DFT results

Measurements on Na3SbS4 (P-421c) find a volume of 23.39 Å³/atom (diffraction). tetragonal Na3SbS4 was studied in r2SCAN meta-GGA, where its volume per atom equals 23 Å³ per atom. Within r2SCAN meta-GGA, Ba3Ta3O6(BO3)2 (P-62m) is found to have a theoretical energy gap of 0.0 eV. Within r²SCAN+U, LaMn2AsF4 (Pmmm) is found to have a heat of formation of -2.5 eV atom⁻¹. Within r2SCAN meta-GGA, Heusler Ru2MnGa (Fm-3m) is found to have a density ρ of 10.26 g cm⁻³, an E_coh per atom of 5.00 eV atom⁻¹ and a Fermi-level density of states of 0.43 per eV per atom. Y2AlGe2 (Immm) was studied in r2SCAN meta-GGA, where its magnetic moment per atom equals 0.0 μ_B/atom. Li3NiCr2O6 (P-1) was studied in r²SCAN+U, where its magnetic moment per atom equals 0.0 μ_B/atom. KLaHf2S6 (Cm) was studied in r2SCAN meta-GGA, where its heat of formation equals -1.9 eV atom⁻¹. CuScSe2 (P3m1) was studied in DFT (PBE), where its theoretical smallest direct gap equals 1.19 eV. Hg3Te2 (P21) was studied in r2SCAN meta-GGA, where its density ρ equals 8.13 g cm⁻³, its energy relative to the most stable decomposition products equals 24 meV per atom and its E_coh per atom equals 1.32 eV atom⁻¹. Within r2SCAN meta-GGA, Co2RhCl6 (Pnnm) is found to have a density ρ of 3.96 g cm⁻³, an energy relative to the most stable decomposition products of 94 meV per atom and an E_coh per atom of 3.37 eV atom⁻¹. Ba14Mn14WO31 (F23) was studied in r²SCAN+U, where its heat of formation equals -2.4 eV atom⁻¹. KCrCl3 (Pnma) was studied in r²SCAN+U, where its maximum local magnetic moment equals 3.48 Bohr magnetons, its net magnetization equals 0.38 T and its lowest energy among non-FM spin configurations, referenced to FM equals 3 meV per magnetic atom. Within r2SCAN meta-GGA, Li4In (I4/m) is found to have a magnetic moment per atom of 0.0 μ_B/atom. RbAlMo2O8 (P-3) was studied in r2SCAN meta-GGA, where its elastic shear modulus equals 21.8 GPa and its Young's modulus equals 46 GPa. Within r²SCAN+U, CoPt2IrO6 (Imma) is found to have a bulk modulus K of 220 GPa. Within r²SCAN+U, MnTc(BO3)2 (R-3) is found to have a volume per atom of 10 Å³ per atom. Zr3Pt (I-42m) was studied in r2SCAN meta-GGA, where its magnetic moment per atom equals 0.0 μ_B/atom. CuNb2BS2 (P3m1) was studied in DFT (PBE), where its magnetic moment per atom equals 0.0 μ_B/atom. When Ba(ClO4)2 (hexagonal) is measured, the density is 3.681 g/cm³ (298 K). Ba(ClO4)2 (Fddd) was studied in r²SCAN+rVV10, where its density ρ equals 3.75 g cm⁻³, its energy relative to the most stable decomposition products equals 56 meV per atom and its E_coh per atom equals 3.33 eV atom⁻¹. Within DFT (PBE), Cs4KGdTe4 (I222) is found to have a theoretical smallest direct gap of 1.38 eV. Re3S3I2Cl (P-1) was studied in DFT (PBE), where its density ρ equals 5.25 g cm⁻³, its energy relative to the most stable decomposition products equals -41 meV per atom and its E_coh per atom equals 4.60 eV atom⁻¹. W6RhSn (Pm-3) was studied in DFT (PBE), where its heat of formation equals 0.2 eV atom⁻¹. Within DFT (PBE), Cs2MnBr6 (Fm-3m) is found to have a density ρ of 4.00 g cm⁻³, an energy relative to the most stable decomposition products of -44 meV per atom and an E_coh per atom of 2.72 eV atom⁻¹. Within r²SCAN+U, AgNi3O4 (Cmmm) is found to have a density ρ of 7.28 g cm⁻³, an energy relative to the most stable decomposition products of 103 meV per atom and a Fermi-level density of states of 0.16 per eV per atom. Within DFT (PBE), Li3Y2Sb3 (R-3m) is found to have a heat of formation of -0.9 eV atom⁻¹. Within r²SCAN+U+rVV10, Li2MnAuF8 (P-1) is found to have a density ρ of 5.01 g cm⁻³ and an energy relative to the most stable decomposition products of 41 meV per atom. Within DFT (PBE), Nb2CP (P63/mmc) is found to have a heat of formation of -0.8 eV atom⁻¹. Within r2SCAN meta-GGA, KNaPd (Pnma) is found to have a magnetic moment per atom of 0.0 μ_B/atom. VS2Br2 (P-1) was studied in r²SCAN+rVV10, where its volume per atom equals 23 Å³ per atom. NaInTe2 (I4/mcm) was studied in HSE06 hybrid DFT, where its theoretical energy gap equals 1.4 eV. NiMnMoO6 (P312) was studied in r²SCAN+U, where its heat of formation equals -1.7 eV atom⁻¹. Ba2MnSbO6 (I4/mmm) (double counting: following, kelvin: 600) was studied in PBEsol+DMFT at 600 K, where its share of the density of states projected onto magnetic ions at the poorer edge of that gap equals 60 %.